CuAs3 (Im-3m) was studied in DFT-r2SCAN, where its volume equals 17.8 Å³ per atom.
Within DFT-HSE06, Cs2BrCl5 (P21/c) is found to have a calculated least direct gap of 4.17 eV and a density of 2.65 g/cm³.
Within r²SCAN+rVV10, SrZnSiSe4 (I222, No. 23) is found to have a formation energy of -1.15 eV per atom.
Within DFT-HSE06, KMoO2(AsO4) (Fddd, No. 70) is found to have a calculated band gap of 4.18 eV.
Within HSE06+D3, wurtzite gallium arsenide is found to have a magnetic moment of 0.00 μB per atom.
Cs2SrMgBr6 (P-3m1, No. 164) was studied in r²SCAN+rVV10, where its highest vibration at Γ, without the longitudinal shift equals 271 cm⁻¹, its frequency of the strongest Raman line equals 152 cm⁻¹, its scattering efficiency of the strongest Raman line above 50 cm⁻¹ equals 72.3 10⁻⁹ per cm and steradian, its scattering efficiency of all the Raman lines above 50 cm⁻¹, longitudinal ones aside equals 137.1 10⁻⁹ per cm and steradian and its share of the strongest Raman line in the area of all above 50 cm⁻¹, longitudinal ones aside equals 53 %.
Mg2PdB2 (P-6m2, No. 187) was studied in r²SCAN with the coupling to phonons, where its Sommerfeld coefficient γ in r2SCAN equals 4.67 mJ/(mol K²).
Within r²SCAN+D4, As2Te2Se (R-3m, No. 166) is found to have a magnetic moment of 0.00 μB per atom.
DyYO2Te (P21/c, No. 14) was studied in DFT-r2SCAN, where its formation energy equals -3.28 eV per atom.
MgOsB4 (Pbam) was studied in DFT-r2SCAN, where its density equals 7.54 g/cm³, its energy above competing phases equals 55 meV/atom, its cohesive energy equals 5.96 eV/atom and its states at Fermi level equals 0.27 per eV per atom.
Mg2Zr2S5 (P-3m1, No. 164) was studied in r²SCAN, for the best-conducting or the mean polarisation, where its energy of the lowest plasmon for the best-conducting or the mean polarisation equals 19.39 eV.
Within DFT-r2SCAN, NaCuAs (P4/nmm, No. 129) is found to have a formation energy of -0.34 eV per atom.
Rb2TlSbO3 (P213, No. 198) was studied in DFT-r2SCAN, where its formation energy equals -1.47 eV per atom.
LaLu5Rh4 (P4/mmm, No. 123) was studied in DFT-r2SCAN, where its density equals 11.05 g/cm³, its energy above competing phases equals 37 meV/atom, its cohesive energy equals 5.54 eV/atom and its states at Fermi level equals 0.56 per eV per atom.
Within r²SCAN+rVV10, GeP2S (Pmn21, No. 31) is found to have a volume of 20.5 Å³ per atom.
NaLaSe2 (I41/amd, No. 141) (temperature: 300) was studied in Boltzmann equation in PET-MAD, on a structure that the potential relaxed and DFT didn't, where its mean lattice thermal conductivity at 300 K by the Boltzmann equation in a learned potential equals 3.07 W/(m K), its lattice thermal conductivity in its best direction at 300 K by the Boltzmann equation in a learned potential equals 3.57 W/(m K), its lattice thermal conductivity in its worst direction at 300 K by the Boltzmann equation in a learned potential equals 2.05 W/(m K), its ratio of the best direction's lattice thermal conductivity to the worst's at 300 K by the Boltzmann equation in a learned potential equals 1.74, its mean lattice thermal conductivity with one isotope of each element at 300 K by the Boltzmann equation in a learned potential equals 3.09 W/(m K) and its mean width of the phonons, as a share of their frequency, at 300 K by the Boltzmann equation in a learned potential equals 3.3 %.
Na2Li4Br3Cl3 (P3m1) was studied in DFT-r2SCAN, where its static dielectric constant equals 5.1.
Hf2Ti2Cu (I4/mmm, No. 139) was studied in r²SCAN+rVV10, where its formation energy equals -0.02 eV per atom.
TaNbH6As4O18 (P1) was studied in DFT-r2SCAN, where its density equals 4.15 g/cm³, its energy above competing phases equals 20 meV/atom and its cohesive energy equals 4.63 eV/atom.
Within DFT-HSE06, Hg2Zn3(CN)4Cl2 (Cm) is found to have a calculated least direct gap of 3.22 eV.
thallium antimony sulfide (P21/m, No. 11) was studied in DFT-PBE, where its volume equals 27.6 Å³ per atom. Experimentally, TlSbS2 (P-1) has a volume of 26.66 Å³/atom (diffraction).
Sr3CaNb2O9 (P-3c1) was studied in DD-r²SCANH with spin-orbit coupling, where its excess of the least direct gap over the band gap by DD-r2SCANH equals 0.16 eV.
(HF)2(NF3) (Cm, No. 8) was studied in r²SCAN+D3, where its calculated band gap equals 7.65 eV.
Within anisotropic Eliashberg theory in r²SCAN, PtCuSi (Pnma, No. 62) is found to have a superconducting temperature by anisotropic Eliashberg theory in r2SCAN of 0.6 K.